Simulation summary

formula  symmetry  system  functional  remark  result  experiment
Ta2O5  Pmmn, no. 59  -  DFT (PBEsol)  -  atomic volume 14 Å³ per atom  Ta2O5 (Pmmm): volume 12.73 Å³/atom (diffraction)
α-cristobalite-like CO2  P4_12_12, no. 92  -  DFT (PBEsol)  -  bulk modulus 132 GPa  CO2 (Pa-3): bulk modulus 8 GPa (from measured speeds of sound)
TiPtSTe3  -  sheet, -0.75% biaxial strain in its plane  r²SCAN+rVV10  doubtful  WF 4.4 eV  -
HfSeTe  C2/m, no. 12  Cm ordered phase, 58% dissimilar pairs  PBE+D3(BJ)  -  electronic density of states near the Fermi level (within about 0.4 eV) 0.181 states/eV per atom; energy relative to the P3m1 ordering -0.326 meV per atom  -
AsPN2Cl4  Cm  +1.5% uniaxial strain along [010]  HSE06@PBE  -  computed minimum direct band gap 4.432 eV  -
ordered In0.8Al0.2P  Cm, no. 8  -  DFT (PBEsol)  -  heat of formation -0.3 eV per atom  -
MgSnO2  P4mm, no. 99  -  rVV10  -  CBM effective mass 0.52 m0  -
Ga3Y2N5  I4/mmm, no. 139  -  MACE-MPA-0 (machine-learned potential)  -  heat of formation -0.6 eV per atom  -
Sn6Ru4Gd  I-42m, no. 121  -  PBE+U  -  cell parameter a 6.921 Å; unit-cell edge length c 9.895 Å  a = 6.852 Å (X-ray diffraction)
RuRhNi2Al4  R-3m  -  SevenNet-0 (machine-learned potential)  -  heat of formation -0.8 eV per atom  -
NiPtTi2Si4  Pm, no. 6  under biaxial strain of +0.5% in the (010) plane  PET-OMat-S (machine-learned potential)  -  atomic volume 15 Å³ per atom  -
Cd2MgS3  P3m1, no. 156  -  HSE06@PBE  -  computed minimum direct band gap 2.412 eV  -
VMgCsF6  Imma, no. 74  -  PBE+U  -  atomic volume 16 Å³ per atom  -
TiZrHf2O8  P2/m, no. 10  under uniaxial strain of +0.5% in the [001] direction  DFT (PBEsol)  -  directionally averaged hole effective mass (harmonic mean) 2.005 m0; strain energy 0.106 meV per atom; σ (uniaxial, tension positive) 0.675 GPa  -
Al3LuO6  R3, no. 146  -  r2SCAN meta-GGA  -  directionally averaged hole effective mass (harmonic mean) 2.403 m0  -
LiBF4  Cmcm, no. 63  -  r2SCAN meta-GGA  -  CBM effective mass 0.70 m0  -